Calculated properties

crystal, symmetry, case, experiment, functional, remark, result
monoclinic NbLuSe6, #6, "ultrathin sheet, 1-layer slab", -, WC, doubtful: it includes the strain energy of another functional's geometry, ΔEf -0.9 eV atom⁻¹
Si7Ge, R3, "Sb substituting for Ge, 1 in 4", -, DFT (r2SCAN), -, density of states N(E) averaged over approximately EF ± 0.4 eV 0.152 states/eV per atom
tetragonal Al5Cd2, #139, "(100) surface, 7.4 Å thick film", -, DFT (PBEsol), -, average nearest-neighbor distance 2.807 Å; height difference between the highest and lowest nuclei in the film 6.245 Å; minimum distance between any two atoms 2.713 Å
orthorhombic ordered Ta0.5Nb0.5N, #26, -, -, PET-OMat-S (machine-learned potential), -, isotropic shear modulus μ (Hill approximation) 54.94 GPa; polycrystalline Young's modulus (Hill) 151.9 GPa; Poisson's ratio (Voigt–Reuss–Hill average) 0.382
Mg2Zn3O5, C2/m, "Cl substituting for O (site 1 of 3), 1 in 15", -, DFT (PBE), -, unit-cell edge length a 9.854 Å; cell length b 4.345 Å; c-axis lattice parameter 6.987 Å; average of the 6 shortest interatomic distances from the doping site 2.442 Å; relative variation of the volume per atom 6.581 %
triclinic Bi3SbSTe5, #1, "neutral O_i, vs. pure elements, 30 atoms/cell", -, SevenNet-0+D3(BJ) (machine-learned potential), -, defect formation enthalpy ΔHf -0.8 eV
alpha-Si3N4, P31c, "Ga substituting for Si (site 2 of 2), 1 in 12", "undoped Si3N4 (P31c): optical gap = 5.6 eV (powder, diffuse reflectance edge)", r²SCANh, -, calculated largest eigenvalue gap in the neighborhood of the Fermi level 5.160 eV; calculated energy of the lowest unoccupied state relative to the highest occupied state 0.000 eV
monoclinic V3Bi3N8, #6, "Hf_V (site 3 of 3), 1 of 6 replaced", -, DFT (PBE), -, unit-cell edge length a 7.897 Å; cell length b 3.442 Å; c-axis lattice parameter 9.295 Å; average of the 4 shortest interatomic distances from the doping site 2.047 Å; relative variation of the volume per atom 1.124 %
orthorhombic WVN2, #44, "(100) surface, 4.2 Å thick film", -, DFT (r2SCAN), -, density of states N(E) averaged over approximately EF ± 0.2 eV 0.854 states/eV per atom
monoclinic Hg4AuAg3Te4I4, #6, -, -, DFT (r2SCAN), doubtful: it includes the strain energy of another functional's geometry, mixing enthalpy with respect to Pmma AgHgTeI and Pmma AuHgTeI 3.540 meV per atom
tetragonal ZnPtY2, #123, "(110) surface, 12.6 Å thick film", -, DFT (PBEsol), -, density of states N(E) averaged over approximately EF ± 0.2 eV 0.688 states/eV per atom
wurtzite-derived ZnSiN2, -, -, -, hybrid DFT (HSE06), -, calculated band gap 4.7 eV